r2SCAN+D4 run on C20H10N2 [P-1], at 3 GPa finished: volume = 8.6 Å³ per atom [experimental value: C20H10N2 (P-1) at ambient pressure: volume 10.24 Å³/atom (100 K, diffraction)]
HISS run on Nb5Mo4 [P-3m1] finished: volume = 16.5 Å³ per atom
CHGNet 0.3.0 (machine-learned potential) run on Ir4Pt6Ni2CuAu3 [P1], pressurized to 1.5 GPa finished: volume = 15.0 Å³ per atom
r2SCAN meta-GGA run on In5AlP3Sb3 [Amm2], +0.8% uniaxial strain along [010] finished: volume = 24.4 Å³ per atom
PET-OMat-S (machine-learned potential) run on SnPb5S3TeSe2 [Cm] finished: volume = 29.3 Å³ per atom
vdW-DF2 run on ZrNi5As [P4/mmm] finished: volume = 14.7 Å³ per atom
MACE-MPA-0 (machine-learned potential) run on Sn4PbHgSe6 [C2/m] finished: volume = 27.5 Å³ per atom
r2SCAN meta-GGA run on NaLi3O4 [P1], atomic ordering with P1 symmetry (remark: doubtful: the cells may differ in a second way, such as a distortion that only some of them made, so their differences needn't come from the stated change) finished: volume = 9.9 Å³ per atom
GAM run on Co9ZnGa2 [P4/mmm], pressurized to 4 GPa finished: volume = 11.5 Å³ per atom
HSE06 hybrid DFT run on Mn3Si [Pm-3n], pressurized to 6 GPa (remark: doubtful: the cell isn't fully relaxed) finished: volume = 11.3 Å³ per atom [experimental value: Mn3Si (Fm-3m) at ambient pressure: volume 11.71 Å³/atom (diffraction)]
PET-MAD-S 1.6 (machine-learned potential) run on Sc4GeSe3 [P2/c], biaxially strained by -2% in the (001) plane finished: volume = 20.2 Å³ per atom
r2SCAN meta-GGA run on Cu3AsSe4 [I-42m], biaxially strained by +0.5% in the (110) plane finished: volume = 21.5 Å³ per atom
PET-OMAD-S (machine-learned potential) run on YScCSe [P63mc] finished: volume = 17.7 Å³ per atom
DFT-LDA run on Y2CoNi [P4/mmm] finished: volume = 17.4 Å³ per atom
r2SCAN+rVV10 run on W2SnSe4Te2 [P3m1] finished: volume = 24.0 Å³ per atom
SevenNet-0 (machine-learned potential) run on Pb2Sn2HgS5 [Cm], Cm site ordering, fraction of unlike pairs = 62% finished: volume = 26.6 Å³ per atom
SevenNet-0 (machine-learned potential) run on VAl2Fe [I-4m2] finished: volume = 13.0 Å³ per atom
DFT (PBEsol) run on Sn4Ge5Si5 [R3m], biaxially strained by +1% in the (0001) plane finished: volume = 25.3 Å³ per atom
DFT (PBEsol) run on Nb2SbO7F [Cmmm], biaxially strained by -3% in the (001) plane finished: volume = 11.3 Å³ per atom
PET-OMat-S (machine-learned potential) run on Al2TeSe2 [P1] finished: volume = 28.6 Å³ per atom
MACE-MPA-0 (machine-learned potential) run on ScSiO [R-3m] finished: volume = 14.9 Å³ per atom
PET-OMat-S (machine-learned potential) run on Ni3Co [P63/mmc], +1.2% biaxial strain in the (0001) plane finished: volume = 11.0 Å³ per atom
DFT (PBEsol) run on Mg2Cd2SeTe3 [Amm2] finished: volume = 32.0 Å³ per atom
MACE-MPA-0 (machine-learned potential) run on ZnSnBi2 [Pmmn], +1% uniaxial strain along [001] finished: volume = 28.3 Å³ per atom
EAM (force field) run on Co9AgCu2 [P-1] finished: volume = 11.8 Å³ per atom
PET-OMat-S (machine-learned potential) run on Ag9InSn2 [P-6m2], +1.5% biaxial strain in the (0001) plane finished: volume = 20.1 Å³ per atom
PET-OMAD-S (machine-learned potential) run on In2SnC [P63/mmc] finished: volume = 19.8 Å³ per atom
HSE12s run on Mg6Pd2AlGa [Pmm2], -0.5% uniaxial strain along [010] finished: volume = 19.2 Å³ per atom
rev-vdW-DF2 run on TaPtSe4 [P2/m], pressurized to 2 GPa finished: volume = 21.5 Å³ per atom
HSE06 hybrid DFT run on GdLa2O4Cl [P4/mmm] finished: volume = 18.8 Å³ per atom
HSE06 hybrid DFT run on Hf3Co6B3Si2Ge [Fmm2], biaxially strained by -1.5% in the (001) plane finished: volume = 11.4 Å³ per atom
rev-vdW-DF2 run on HfSn2Se3S3 [R3] finished: volume = 24.8 Å³ per atom